| Crystal | Symmetry | Case | experiment | Theory | Remark | Calculated band gap [eV] |
|---|---|---|---|---|---|---|
| YIn2N3 | Cmc21 | - | - | DFT (r2SCAN) | - | 1.57 |
| Li5Nb2O8 | P1 | - | - | hybrid DFT (HSE06) | - | 2.42 |
| BOF | Pnma | - | - | DFT (r2SCAN) | - | 7.81 |
| TlLaO3 | P6_3/mmc | - | - | hybrid DFT (HSE06) | - | 2.42 |
| Ni3AlSn | C2/m | - | - | DFT (r2SCAN) | - | 0.00 |
| Rb2Li8Ca7B54F8 | P4mm | - | - | r2SCAN+rVV10 | - | 0.00 |
| Cu5Sn2Ta2Te10 | P-4 | - | - | r2SCAN+rVV10 | - | 0.00 |
| Sr3AsN | Pnma | - | - | hybrid DFT (HSE06) | - | 1.56 |
| Sb2SiS6 | C2 | - | - | r2SCAN+rVV10 | - | 2.17 |
| CoZn2Sn | P4_2/mnm | - | - | hybrid DFT (HSE06) | - | 0.00 |
| Cs2MgTe2 | P4_2/mcm | - | - | hybrid DFT (HSE06) | - | 2.99 |
| LiScGaZr2N5 | P3m1 | - | - | hybrid DFT (HSE06) | - | 1.87 |
| K2SrSi4 | P2_13 | - | - | DFT (r2SCAN) | - | 1.98 |
| Zn3O2Se | P2_1 | - | - | r2SCAN+rVV10 | - | 0.93 |
| olivine-type Mg2GeS4 | - | - | - | r2SCANh | - | 3.48 |
| Cs5Li3Al6TiF30 | Cm | start: HSE06 | - | GW (G0W0 from HSE06) | - | 10.32 |
| Cs2Mn4BeP4 | P-4m2 | - | - | hybrid DFT (HSE06) | - | 0.00 |
| NaCuHfS3 | Cmcm | - | NaCuHfS3 (Pnma): band gap 1.5 eV (powder, diffuse reflectance) | hybrid DFT (HSE06) | - | 1.57 |
| rutile germanium oxide | - | - | band gap 4.68 eV (rutile, 10 K, optical absorption) | SCAN | - | 2.29 |
| BaWF8 | P-62m | - | - | DFT (r2SCAN) | - | 0.00 |
| InRuO4 | Pnc2 | - | - | DFT (r2SCAN) | - | 0.66 |
| Tl5Si2 | P2_1/c | - | - | DFT (r2SCAN) | - | 0.00 |
| AlGe12 | P-43m | no spin | - | DFT (r2SCAN) | - | 0.00 |
| Ba3YWAs5 | P-1 | - | - | DFT (r2SCAN) | - | 0.75 |
| Ra2BiAlO6 | Fm-3m | - | - | DFT (r2SCAN) | - | 0.00 |
| Ag4CdFe2SnO8 | C2/m | - | - | hybrid DFT (HSE06) | - | 1.93 |
| brownmillerite-type C2A | - | - | - | hybrid DFT (HSE06) | - | 5.30 |
| Li2B3O4N | Cmc2_1 | - | - | r2SCANh | - | 8.00 |
| PrZn3MnN4 | P3m1 | - | - | DFT (r2SCAN) | 4f levels left out | 0.00 |
| LaBi5O9 | Cm | - | - | hybrid DFT (HSE06) | - | 2.13 |
| Co2B2O3Se3 | P3 | - | - | r2SCAN+rVV10 | - | 0.00 |
| AlO(OH) (aluminum oxide hydroxide) | Pca2_1 | - | - | hybrid DFT (HSE06) | - | 7.88 |